Computed values

At the r2SCAN meta-GGA level, CuBiOTe in P4/nmm, tetragonal ((001) in-plane biaxial strain of +1%) shows a lattice parameter along the a axis of 4.071 angstrom, a lattice parameter c of 9.536 angstrom, a calculated density of 8.747 g/cm^3, a mean nearest-neighbour distance of 2.506 angstrom, a shortest Bi–X distance (X in the first shell) of 2.362 angstrom and a distance from bismuth to the furthest atom in its first coordination sphere of 2.362 angstrom. As measured, unstrained CuBiOTe (P4/nmm) has a = 4.04, c = 9.52 Å (powder).
According to DFT (PBE), Na2HCl in R-3m, rhombohedral has a lattice parameter along the a axis of 3.775 angstrom, a lattice parameter c of 18.51 angstrom, a calculated density of 1.798 g/cm^3, a mean nearest-neighbour distance of 2.623 angstrom, a shortest Na–X distance (X in the first shell) of 2.573 angstrom and a distance from sodium to the furthest atom in its first coordination sphere of 2.775 angstrom.
At the DFT (PBE) level, KLuAg8Sb4 in C2/m, monoclinic (external pressure of 3 GPa) shows a lattice parameter along the a axis of 16.38 angstrom, a lattice constant b of 4.558 angstrom, a lattice parameter c of 8.434 angstrom, a calculated density of 8.553 g/cm^3, a mean nearest-neighbour distance of 2.863 angstrom and a shortest K–X distance (X in the first shell) of 3.243 angstrom.
At the DFT (PBE) level, ordered CoGe0.5Si0.5 in P2_1, monoclinic (ε_[001] = -1.5%, uniaxial) shows a lattice parameter along the a axis of 6.421 angstrom, a lattice constant b of 4.552 angstrom, a lattice parameter c of 6.337 angstrom, a calculated density of 7.839 g/cm^3, a mean nearest-neighbour distance of 2.331 angstrom and a shortest Co–X distance (X in the first shell) of 2.283 angstrom.
According to PBE+D3(BJ), 1T-HfS2 has a lattice parameter along the a axis of 3.598 angstrom, a lattice parameter c of 5.756 angstrom, a calculated density of 6.243 g/cm^3, a mean nearest-neighbour distance of 2.536 angstrom, a shortest S–X distance (X in the first shell) of 2.536 angstrom and a distance from sulfur to the furthest atom in its first coordination sphere of 2.536 angstrom. In experiments on HfS2 (P-3m1), a = 3.635, c = 5.837 Å (octahedral coordination) and the density is 6.03 g/cm³.
According to r2SCAN meta-GGA, PbNi2O3 in Cmmm (at 6 GPa) has a lattice parameter along the a axis of 3.706 angstrom, a lattice constant b of 11.56 angstrom, a lattice parameter c of 3.561 angstrom, a calculated density of 8.112 g/cm^3, a mean nearest-neighbour distance of 1.979 angstrom and a shortest Ni–X distance (X in the first shell) of 1.857 angstrom.
At the DFT (PBE) level, MnFe2Ni2 in P4/mmm, tetragonal (ε_[001] = -0.75%, uniaxial) (remark: doubtful) shows a lattice parameter along the a axis of 2.509 angstrom, a lattice parameter c of 17.84 angstrom, a calculated density of 8.398 g/cm^3, a mean nearest-neighbour distance of 2.509 angstrom, a shortest Ni–X distance (X in the first shell) of 2.509 angstrom and a distance from nickel to the furthest atom in its first coordination sphere of 2.521 angstrom.
At the DFT (PBE) level, ordered Ge0.75Si0.25 in P-3m1, trigonal (ε_[0001] = +1.6%, uniaxial) shows a lattice parameter along the a axis of 4.004 angstrom, a lattice parameter c of 13.39 angstrom, a calculated density of 4.396 g/cm^3, a mean nearest-neighbour distance of 2.463 angstrom, a shortest Ge–X distance (X in the first shell) of 2.452 angstrom and a distance from germanium to the furthest atom in its first coordination sphere of 2.522 angstrom.
At the DFT (PBE) level, R8 Ge in R-3 shows a lattice parameter along the a axis of 10.01 angstrom, a lattice parameter c of 5.971 angstrom, a calculated density of 5.582 g/cm^3, a mean nearest-neighbour distance of 2.511 angstrom, a shortest Ge–X distance (X in the first shell) of 2.506 angstrom and a distance from germanium to the furthest atom in its first coordination sphere of 2.561 angstrom. In experiments on Ge (diamond, Fd-3m), the density is 5.32 g/cm³ (298 K).
At the DFT (PBE) level, TaNb6N7 in P-6m2, hexagonal ((0001) in-plane biaxial strain of +1.2%) shows a lattice parameter along the a axis of 2.994 angstrom, a lattice parameter c of 20.11 angstrom, a calculated density of 8.893 g/cm^3, a mean nearest-neighbour distance of 2.246 angstrom, a shortest Nb–X distance (X in the first shell) of 2.246 angstrom and a distance from niobium to the furthest atom in its first coordination sphere of 2.255 angstrom.
According to DFT-LDA, klockmannite CuSe ((0001) in-plane biaxial strain of +1.2%) has a lattice parameter along the a axis of 3.964 angstrom, a lattice parameter c of 16.92 angstrom, a calculated density of 6.165 g/cm^3, a mean nearest-neighbour distance of 2.344 angstrom, a shortest Se–X distance (X in the first shell) of 2.289 angstrom and a distance from selenium to the furthest atom in its first coordination sphere of 2.412 angstrom. Experimentally, unstrained CuSe (P63/mmc) has a = 3.939, c = 17.25 Å (powder, X-ray diffraction) and a density of 5.99 g/cm³ (298 K).
At the DFT (PBE) level, Ga2NP in P3m1 (-1.5% uniaxial strain along [11-20]) shows a lattice parameter along the a axis of 3.558 angstrom, a lattice parameter c of 17.67 angstrom, a calculated density of 4.791 g/cm^3, a mean nearest-neighbour distance of 2.094 angstrom, a shortest N–X distance (X in the first shell) of 1.966 angstrom and a distance from nitrogen to the furthest atom in its first coordination sphere of 2.140 angstrom.
At the DFT (PBE) level, ordered Sn0.125Si0.875C in P3m1, trigonal (ε_[11-20] = +1.5%, uniaxial) shows a lattice parameter along the a axis of 3.161 angstrom, a lattice parameter c of 20.71 angstrom, a calculated density of 3.778 g/cm^3, a mean nearest-neighbour distance of 1.905 angstrom, a shortest Sn–X distance (X in the first shell) of 2.058 angstrom and a distance from tin to the furthest atom in its first coordination sphere of 2.214 angstrom.
According to DFT (PBE), ordered Si0.5Ge0.5 in Cm, monoclinic has a lattice parameter along the a axis of 14.29 angstrom, a lattice constant b of 3.981 angstrom, a lattice parameter c of 6.520 angstrom, a calculated density of 3.638 g/cm^3, a mean nearest-neighbour distance of 2.404 angstrom and a conventional unit cell angle β of 97.28 °.
At the PBE+U level, EuAl2Ge2O8 in P-3, trigonal shows a lattice parameter along the a axis of 5.370 angstrom and a lattice parameter c of 7.884 angstrom.
At the DFT (PBE) level, Ga3AlSb3As in Amm2 (+1.2% biaxial strain in the (001) plane) shows a lattice parameter along the a axis of 4.363 angstrom, a lattice constant b of 8.743 angstrom, a lattice parameter c of 12.05 angstrom, a calculated density of 4.886 g/cm^3, a mean nearest-neighbour distance of 2.608 angstrom and a shortest Sb–X distance (X in the first shell) of 2.652 angstrom.